* Pb6S2SeTe3 (Pmmm): PBEsol formation energy -0.40 eV/atom
* ZrPt6Ag (P4/mmm), +2.4% biaxial strain parallel to (001), zero out-of-plane strain: r²SCAN (remark: doubtful) energy relative to the unstrained cell 26.27 meV/atom
* bcc strontium, +0.75% (111) biaxial strain: LDA density of states within about 0.2 eV of the Fermi level 1.007 states/eV per atom, mean Fermi velocity 3.228 10⁵ m/s, energy relative to the unstrained cell 0.588 meV/atom, mean in-plane stress, positive in tension 0.275 GPa
* Mn8CoNi3Al4 (P-43m): SOGGA (remark: doubtful) magnetic moment 0.41 μB/atom
* Pt7Ag (Fm-3m): HSE06 volume 15.3 Å³/atom
* Ti5Ta (P-62m), under uniaxial strain of +2.4% in the [0001] direction: HSE12s calculated band gap 0.00 eV
* Pd3Se4 (C2/m): PBEsol formation energy -0.32 eV/atom
* TaW2 (Fd-3m): PBEsol formation energy 0.08 eV/atom
* CsFeI2Br (C2/m), spins 120° spiral: r²SCAN magnetic moment 0.00 μB/atom
* AgIn5 (Cmmm), -0.8% (100) biaxial strain: PET-OMat-S (machine-learned potential) (remark: doubtful: it relaxed to a cell whose proportions differ from the given one's by over 8%) volume 25.5 Å³/atom
* Rb2PbCd2Se4 (C2/m): r²SCAN median energy of the optical transitions 4.772 eV
* C8H12N4 (P-1): r2SCAN+D3(BJ) (remark: doubtful) lattice constant a 5.281 Å, lattice constant b 6.058 Å, lattice constant c 7.421 Å [experiment: a = 5.422, b = 6.157, c = 7.628 Å (183 K, X-ray diffraction, on the paper's own axes)]
* chalcopyrite CdGeAs2 (I-42d): PET-OMat-S (machine-learned potential) volume 26.4 Å³/atom
* IrPtCo6Si4 (Pm), -0.5% biaxial strain in the (001) plane: r²SCAN magnetic moment 0.39 μB/atom
* manganese monogermanide (Pm-3m): PET-OMat-S (machine-learned potential) (remark: doubtful: the cell is unstable against strain in DFT) shear modulus (Hill average) 29.77 GPa, Young's modulus (Hill average) 84.34 GPa, elastic constant C11 213.4 GPa, elastic constant C12 145.5 GPa, elastic constant C44 27.26 GPa, Poisson's ratio (Hill average) 0.416
* BiSbS3 (C2/m): HSE06+D3 density 5.426 g/cm³, mean distance to the nearest neighbour 2.512 Å, lattice constant a 14.45 Å, lattice constant b 3.828 Å, lattice constant c 9.484 Å, β of the conventional cell 95.00 °